compound, symmetry, system, experiment, method, remark, result
lithium niobite (LiNbO2), -, "(0001) surface plane, terminated by half a layer of Li over O", -, r2SCAN, "The ionisation energy lies outside the usual range, so it may be wrong", outer atoms move out from slab middle (Li) -0.39 Å
ordered BeTe0.75Se0.25(100) surface, #115, "terminated by Be2TeSe over Be2Te2, from the bulk band edges", -, r2SCAN, -, electron affinity 3.1 eV
Fe2(SeO3)3, #176, "neutral iron monovacancy, Fe-rich", -, r2SCAN+U, -, defect formation energy 7.3 eV
stannite-type Cu2MnSnSe4(103) surface, -, terminated by half a layer of Cu over Se and Mn, -, r2SCAN, -, work function 5.4 eV
ordered Hf0.5Ti0.5O2, #2, titanium interstitial, -, HSE06, further charges may be stable, transition level above valence band (+4/+3) 3.00 eV; transition level below conduction band (+4/+3) 1.96 eV; transition level above valence band (+3/+2) 3.23 eV; transition level below conduction band (+3/+2) 1.72 eV; transition level above valence band (+2/+1) 3.80 eV; transition level below conduction band (+2/+1) 1.16 eV
monoclinic HfO2, P21/c, C on O's site next to In on Hf's site, -, HSE06, -, binding energy (positive if they attract) (Fermi level at the conduction band's bottom) -0.19 eV; binding energy (positive if they attract) (between neutral defects) 3.23 eV
ordered Cd0.75Zn0.25Se, #215, substitutional dysprosium impurity at the cadmium site, -, r2SCAN+rVV10 with HSE06 band edges, 4f levels left out, transition level above valence band (+1/0) 1.68 eV; transition level below conduction band (+1/0) 0.02 eV
Bi10O12(SeO4)3, #5, "substitutional fluorine impurity at the oxygen site, site 4c at 0.22 0.28 0.31", -, DD-RSH-CAM, -, transition level above valence band (+1/-1) 2.76 eV; transition level below conduction band (+1/-1) 2.06 eV
CaCuF4, I4/mcm, "(001) surface, ending in half a plane of Cu over 2 F", -, r2SCAN, -, surface energy 0.7 J/m²
SrAl2S4, Fddd, interstitial S, -, r2SCAN with HSE06 band edges, -, zero phonon line (electron capture at charge -1) 2.64 eV; relaxation energy (electron capture at charge -1) 0.80 eV; mean phonon energy (electron capture at charge -1) 32 meV; lower bound on the Huang Rhys factor (electron capture at charge -1) 25.5; classical barrier to nonradiative capture (electron capture at charge -1) 1.05 eV; emission peak if radiative (electron capture at charge -1) 1.84 eV
MgO, #225, magnesium divacancy, -, HSE06, v_Mg–v_Mg(0) can rearrange into a lower defect; the host may rearrange around v_Mg–v_Mg(0), metastable transition level above valence band (0/-1) 1.21 eV; metastable transition level below conduction band (0/-1) 5.33 eV
Na2In, C2221, "(110) surface, ending in Na over Na and Na", -, r2SCAN, -, outer atoms move out from slab middle (Na) -0.39 Å
Cu6TaNbSe8, F-43m, "Ti on Nb's site, in the growth that favours it most", -, r2SCAN with HSE06 band edges, further charges may be stable, formation energy with Fermi level in mid gap -0.39 eV
La3Ni2Pt2Ge4, Immm, "neutral La vacancy, site 4j at 0.5 0 0.35, La-rich", -, r2SCAN, -, unrelaxed formation energy 4.65 eV; change of net moment 0.0 μB
U2O2Cl5, #65, -, -, r2SCAN+U, -, energy above hull 28 meV/atom; density 4.70 g/cm³
AlVO4, #2, "aluminum monovacancy, site 2i at 0.46 0.38 0.71", -, r2SCAN with HSE06 band edges, further charges may be stable, transition level above valence band (+2/+1) 0.17 eV; transition level below conduction band (+2/+1) 4.54 eV; transition level above valence band (+1/0) 0.82 eV; transition level below conduction band (+1/0) 3.90 eV; transition level above valence band (0/-1) 1.74 eV; transition level below conduction band (0/-1) 2.98 eV
AgCd2AlO4, I-42m, "(110) surface, ending in AgAlO2 over O, from the bulk band edges", -, HSE06, -, ionization potential 6.5 eV
Cr4AlB6 MAB phase, -, "Al/Cr site exchange, charge: 0", -, r2SCAN, -, energy to exchange two nearby atoms 1.79 eV
La(CN2)F, #63, hole trapped by its own lattice distortion, -, r2SCAN, no self-trapped carrier was found, trapping energy 0.00 eV
Cd3TeSe2(001) surface, #43, "terminated by half a layer of Cd over TeSe2, from the bulk band edges", -, r2SCAN+rVV10, -, electron affinity 4.5 eV
rhombohedral LaAlO3, #167, "migration of the silicon interstitial, net charge 0", -, HSE06, "r2SCAN's barrier changed by -0.34 eV from the smaller supercell to the larger, so it may not be converged in the cell's size", migration barrier (in all three dimensions) 1.20 eV
beta-Si3N4, #176, pair made of a substitutional carbon impurity at the silicon site and a substitutional carbon impurity at the silicon site, -, r2SCAN, C_Si–C_Si(-4) may not be converged, transition level above valence band (-2/-4) 3.81 eV
wurtzite ZnO, #186, pair made of a substitutional nitrogen impurity at the oxygen site and an oxygen monovacancy, -, HSE06, -, transition level above valence band (+2/+1) 0.55 eV; transition level below conduction band (+2/+1) 1.98 eV; transition level above valence band (+1/-1) 2.12 eV; transition level below conduction band (+1/-1) 0.41 eV
Nb3Se4(11-20) surface, #176, "terminated by Se over Nb and, on the other side, terminated by Se over Nb and NbSe", -, r2SCAN, -, mean surface energy 0.73 J/m²; mean tensile surface stress averaged over directions 0.7 N/m
Ag2HgSnTe3S, Cm, Sb on Sn's site, -, r2SCAN+rVV10 with HSE06 band edges, -, emission width at 300 K (hole capture at charge 0) 0.19 eV
Li2O2, #189, "substitutional chlorine impurity at the oxygen site, site 2e at 0 0 0.31", -, HSE06, -, transition level above valence band (+1/0) 1.27 eV; transition level below conduction band (+1/0) 2.96 eV; transition level above valence band (0/-1) 2.14 eV; transition level below conduction band (0/-1) 2.09 eV
TbCo4B(0001) surface, #191, terminated by TbCo2 over 3 Co, -, r2SCAN, -, work function 3.8 eV
Mg2Al2Se5, P-3m1, Li on Mg's site, -, DD-RSH-CAM, further charges may be stable, transition level above valence band (0/-1) 0.60 eV; transition level below conduction band (0/-1) 2.11 eV
Pd0.75Ni0.25Te2, #164, random substitutional alloy, -, r2SCAN+rVV10, -, energy of formation -0.3 eV per atom
YFeCoB2(103) surface, #119, terminated by Co over YB2, -, r2SCAN, -, work function 4.0 eV
CuScHfSe4, #74, "substitutional magnesium impurity at the scandium site, in the growth that favours it most", -, r2SCAN with HSE06 band edges, -, formation energy with Fermi level in mid gap 0.41 eV
Pd13Te3, #227, -, volume 15.88 Å³/atom (diffraction), r2SCAN, -, volume 16 Å³ per atom